Q: What does hybrid DFT (HSE06) give for Sr4Sb2O in I4mm, tetragonal?
A: The cell length a is 4.964 Å, the unit-cell parameter c is 17.40 Å, the density is 4.725 g/cm³ and the mean distance to the closest neighbouring atom is 2.867 Å.

Q: What does DFT (r2SCAN) give for AlSr in R-3m, rhombohedral?
A: The cell length a is 4.505 Å, the unit-cell parameter c is 25.39 Å, the density is 2.559 g/cm³ and the mean distance to the closest neighbouring atom is 3.026 Å.
Measurements on AlSr (phase not stated) find a density of 2.782 g/cm³ (X-ray density).

Q: What does DFT (r2SCAN) give for Al5Co2Ru3 in P4/mmm, tetragonal?
A: The cell length a is 2.929 Å, the unit-cell parameter c is 14.62 Å, the density is 7.361 g/cm³ and the mean distance to the closest neighbouring atom is 2.526 Å.

Q: What does DFT (r2SCAN) give for GeSi2 in P-3m1, trigonal (at 2 GPa)?
A: The cell length a is 3.868 Å, the unit-cell parameter c is 9.464 Å, the density is 3.488 g/cm³, the mean distance to the closest neighbouring atom is 2.353 Å, the minimum first-shell distance around Ge is 2.374 Å and the maximum distance from Ge to its first-shell neighbors is 2.388 Å.

Task: estimate the DFT (r2SCAN) result for GaInAu2Te4 in I-4, tetragonal (at 8 GPa).
Answer: cell length a 6.105 Å, unit-cell parameter c 12.10 Å, density 8.019 g/cm³, mean distance to the closest neighbouring atom 2.595 Å and average distance from the Au site to its 4 nearest neighbors 2.638 Å

Q: What does DFT-PBEsol give for Pb3Gd in R-3m, rhombohedral?
A: The cell length a is 6.797 Å, the unit-cell parameter c is 8.364 Å, the density is 11.59 g/cm³, the mean distance to the closest neighbouring atom is 3.399 Å and the avg. distance from Gd to its 12 NNs is 3.404 Å.

Q: What does hybrid DFT (HSE06) give for Sn3Pb3SeS5 in Cm, monoclinic ((100) biaxial strain, ε = -0.75%)?
A: The cell length a is 7.099 Å, the unit-cell parameter b is 12.14 Å, the unit-cell parameter c is 7.924 Å, the density is 6.196 g/cm³, the mean distance to the closest neighbouring atom is 2.760 Å and the minimum first-shell distance around Pb is 2.784 Å.

Q: What does DFT (r2SCAN) give for HgCs2Br in Cmcm, orthorhombic?
A: The cell length a is 5.215 Å, the unit-cell parameter b is 29.94 Å, the unit-cell parameter c is 5.238 Å, the density is 4.437 g/cm³ and the mean distance to the closest neighbouring atom is 3.474 Å.

Task: estimate the DFT (r2SCAN) result for CrBaF6 in R-3m, rhombohedral ((0001) biaxial strain, ε = +0.5%).
Answer: cell length a 7.391 Å, unit-cell parameter c 7.086 Å, density 4.508 g/cm³, mean distance to the closest neighbouring atom 1.948 Å, minimum first-shell distance around Cr 1.827 Å and maximum distance from Cr to its first-shell neighbors 1.827 Å
Measurements on unstrained CrBaF6 (R-3m) find a = 7.328, c = 7.137 Å.

Q: What does hybrid DFT (HSE06) give for Mg5CdZn2O8 in P4/mmm (at 2.5 GPa)?
A: The cell length a is 3.045 Å, the unit-cell parameter c is 17.12 Å, the density is 5.155 g/cm³, the mean distance to the closest neighbouring atom is 2.077 Å, the minimum first-shell distance around O is 2.044 Å and the maximum distance from O to its first-shell neighbors is 2.354 Å.

Task: estimate the DFT (r2SCAN) result for Al3GaP2As2 in Pmm2, orthorhombic (at 3 GPa).
Answer: cell length a 3.897 Å, unit-cell parameter b 3.898 Å, unit-cell parameter c 10.99 Å, density 3.603 g/cm³, mean distance to the closest neighbouring atom 2.377 Å and minimum first-shell distance around Al 2.353 Å

Task: estimate the DFT (r2SCAN) result for niobium metal in Fd-3m, cubic.
Answer: cell length a 7.662 Å, density 8.233 g/cm³ and mean distance to the closest neighbouring atom 2.865 Å
As measured, Nb (bc cubic, Im-3m) has a density of 8.57 g/cm³ (293 K).

Q: What does DFT (r2SCAN) give for MoNb in Cmmm, orthorhombic?
A: The cell length a is 3.217 Å, the unit-cell parameter b is 4.607 Å, the unit-cell parameter c is 4.497 Å, the density is 9.411 g/cm³ and the mean distance to the closest neighbouring atom is 2.765 Å.

Task: estimate the hybrid DFT (HSE06) result for caesium lead iodide in I4/mcm, tetragonal.
Answer: cell length a 8.790 Å, unit-cell parameter c 12.88 Å, density 4.809 g/cm³ and mean distance to the closest neighbouring atom 3.362 Å

Q: What does DFT (r2SCAN) give for LaLuCo2Si2 in Imma (+2.4% uniaxial strain along [100])?
A: The cell length a is 5.567 Å, the unit-cell parameter b is 5.470 Å, the density is 7.239 g/cm³, the mean distance to the closest neighbouring atom is 2.508 Å, the minimum first-shell distance around La is 2.992 Å and the maximum distance from La to its first-shell neighbors is 3.970 Å.

Task: estimate the DFT (r2SCAN) result for Sn2Ni in I4/mcm, tetragonal.
Answer: cell length a 6.380 Å, unit-cell parameter c 5.535 Å, density 8.729 g/cm³, mean distance to the closest neighbouring atom 2.750 Å and avg. distance from Sn to its 15 NNs 3.182 Å